Simulation summary

* Ta2NbV3C3 [P3m1]: HSE06 computed VBM–CBM gap 0.00 eV
* Mo7Ge [Pm-3, no. 200]: rVV10 electronic DOS in a window of about ±0.2 eV centered on the Fermi energy 0.835 states/eV per atom
* Mg2CdZnO4 [P-4m2], at 6 GPa: evGW0@r²SCAN computed VBM–CBM gap 3.60 eV
* Ti2Ru3Bi2 [R3m]: r²SCAN+SOC volume per atom 17.8 Å^3/atom
* ReIr5 [Cmmm, no. 65], (001) plane strained biaxially by +3%: HSE06 computed VBM–CBM gap 0.00 eV
* WTi2SiC4 [P3m1]: PBEsol volume per atom 12.2 Å^3/atom
* zincblende GaSb, +2.4% [001]/[110] shear strain: HSE06 computed VBM–CBM gap 0.70 eV [measured: unstrained GaSb (F-43m): band gap = 0.8 eV (80 K, optical absorption edge)]
* rocksalt HfN, +5.4% [110]/[001] shear strain: SG4 computed VBM–CBM gap 0.00 eV [measured: unstrained HfN (Fm-3m): band gap = 0 eV (a metal, no gap)]
* Ag2Ga2S3Te [C2, no. 5], (001) plane strained biaxially by +3%: LDA volume per atom 23.0 Å^3/atom
* Sc2Y [I4/mmm, no. 139]: revTPSS electronic DOS in a window of about ±0.2 eV centered on the Fermi energy 1.820 states/eV per atom, mean Fermi velocity ⟨vF⟩ 2.424 10⁵ m/s
* MgZnO2 [P-4m2], -4.5% biaxial strain in the (001) plane, other dimensions held: PBEsol computed VBM–CBM gap 1.81 eV [measured: Mg0.5Zn0.5O (alloy): band gap = 4.5 eV (film, metastable solid solution)]
* Mg2GeO4 [Fd-3m, no. 227]: HSE06 computed VBM–CBM gap 5.24 eV [measured: Mg2GeO4 (spinel, Fd-3m): optical gap = 5.1 eV (film, spectroscopic ellipsometry)]